Hf5SSe9 (space group Cm), isolated sheet, 1 ML
functional: vdW-DF
electron affinity: 4.9 eV

(110)-oriented Ti6C3O2 surface (space group C2/m), 8.7-Å-thick slab
functional: r²SCAN
density of states within about 0.2 eV of the Fermi level: 0.506 states/eV per atom

Cd2ZnSSe2 (space group P3m1)
functional: DD-r2SCANH
computed widest gap near the Fermi level: 2.067 eV
computed gap between filled and empty levels: 2.067 eV

Zn4NiP7 (space group P1), widely separated impurity pair
functional: HSE06
computed widest gap near the Fermi level: 0.605 eV
computed gap between filled and empty levels: 0.605 eV

Hf4C3N (space group P4/mmm), (110) surface, 11.4 Å film
functional: r²SCAN
density of states within about 0.2 eV of the Fermi level: 0.145 states/eV per atom

Ti12InSn3 (space group Pmmm), neutral Ti vacancy (site 3 of 5), 32-atom cell, from the pure elements
functional: PET-OMAD-S (machine-learned potential)
formation energy: 1.7 eV

Ta6GaSb (space group Pm-3)
functional: OFR2
density of states within about 0.4 eV of the Fermi level: 0.971 states/eV per atom

AuPd2InSn2, (10-10)-oriented film, thickness t ≈ 12 Å (ordered-cell indices)
functional: HSE06
computed band gap: 0.0 eV

BaPbSn2O6 (space group Pmm2)
functional: CAM-B3LYP
computed widest gap near the Fermi level: 5.637 eV
computed gap between filled and empty levels: 5.637 eV

NbMnPt14 (space group P4/mmm), neutral Pt vacancy (site 5 of 5), 32-atom cell
functional: r2SCAN+rVV10
density of states within about 0.4 eV of the Fermi level: 0.948 states/eV per atom
spin polarisation near the Fermi level: 6.25 %
largest spin moment on one atom: 4.179 μB

half-Heusler NbCoGe
functional: HSE06
remark: doubtful: it includes the strain energy of another functional's geometry
formation energy: -0.4 eV per atom

(111)-oriented Cu3Si surface (space group Pm-3m), 10.4-Å-thick slab
functional: HSE06
density of states within about 0.2 eV of the Fermi level: 0.254 states/eV per atom

Sn2GeS3Se3 (space group P3m1), neutral S_Ge defect, 36 atoms/cell
functional: HSE06+D3(BJ)
computed widest gap near the Fermi level: 0.958 eV
computed gap between filled and empty levels: 0.958 eV

CoCu (space group R-3m)
functional: PBEsol
lowest optical phonon at the zone centre (negative if imaginary): 91.70 cm⁻¹

Cd2Zn4S3Se3 (space group Pm), Au_Zn defect (site 1 of 4), 1-in-8 replacement
functional: vdW-DF2
remark: doubtful: it includes the strain energy of another functional's geometry
substitution energy: 2.4 eV

(001)-oriented NaHF2 surface (space group Pnnm), 8.6-Å-thick slab
functional: LDA
ionization energy: 8.1 eV

PdNi2S4 (space group I41/amd), neutral Ni vacancy, 28-atom cell, from the pure elements
functional: LDA
remark: doubtful: it includes the strain energy of another functional's geometry
formation energy: 2.9 eV

CoAl6 (space group Fmmm)
functional: PET-OMat-S (machine-learned potential)
volume: 15 Å³ per atom

(100)-oriented Sc5SeS5 surface (space group C2/m), 16.4-Å-thick slab
functional: r²SCAN
mean distance to the nearest neighbour: 2.531 Å
distance between the film's outermost nuclei: 15.09 Å
shortest distance between two atoms: 2.418 Å

(100)-oriented ZrAu2 surface (space group I4/mmm), 7.1-Å-thick slab
functional: PBEsol
work function: 4.1 eV

RuIr3O8 (space group Immm), neutral v_O defect (site 1 of 3), relative to the pure elements, supercell of 24 atoms
functional: MACE-MPA-0 (machine-learned potential)
formation energy: 3.8 eV

(110)-oriented Co2AlSi surface (space group P4/mmm), 3.8-Å-thick slab
functional: SCAN+rVV10
remark: doubtful
work function: 4.9 eV

Cd5S2Se3 (space group R3m), (11-20) surface, 4.2 Å film
functional: HSE06
computed smallest direct gap: 2.867 eV

Ca6VSO7 (space group F-43m)
functional: r²SCAN
remark: doubtful: it includes the strain energy of another functional's geometry
energy of mixing from Ca6VO8 and Ca6VS8 in the Fm-3m structure: 144.6 meV/atom

As2Se3 (space group C2/m)
functional: r2SCAN+rVV10
lattice constant a: 13.66 Å
lattice constant b: 3.736 Å
lattice constant c: 9.489 Å
β of the conventional cell: 94.88 °
experimental value: a = 13.37, b = 3.73, c = 9.31 Å (powder, diffraction, on the paper's own axes)

In7PAs4Sb2 (space group P1), neutral As_Sb defect (site 1 of 2), relative to the pure elements, supercell of 28 atoms
functional: HSE06
remark: doubtful: it includes the strain energy of another functional's geometry
formation energy: -0.3 eV

CoNi2Cu2Al5 (space group P4mm), Pb_Al defect (next to 6 Al, 4 Co and 4 Cu), 1-in-20 replacement
functional: r²SCAN
density of states within about 0.4 eV of the Fermi level: 0.302 states/eV per atom
spin polarisation near the Fermi level: -3.04 %
largest spin moment on one atom: 0.879 μB

Ga6As5Sb (space group P3m1), neutral As vacancy (site 2 of 5), 36-atom cell
functional: r2SCAN+D4
remark: doubtful
net spin moment of the cell: 0.500 μB
largest spin moment on one atom: 0.064 μB

(100)-oriented RhNi3 surface (space group I4/mmm), 7.1-Å-thick slab
functional: r²SCAN
magnetic moment: 0.9 μB per atom

Mg4Zn3O7 (space group I4/mmm)
functional: AM05
remark: doubtful: it includes the strain energy of another functional's geometry
formation energy: -2.1 eV per atom

Ti2Sn2S5Se3 (space group Cm)
functional: r2SCAN+D3(BJ)-ATM
computed widest gap near the Fermi level: 0.248 eV
computed gap between filled and empty levels: 0.248 eV

Zn6Hg2S6TeSe (space group Imm2)
functional: r²SCAN
hole mass (harmonic mean over directions): 0.294 m_e
energy of mixing from Zn3HgS3Se and Zn3HgS3Te in the Amm2 structure: 1.986 meV/atom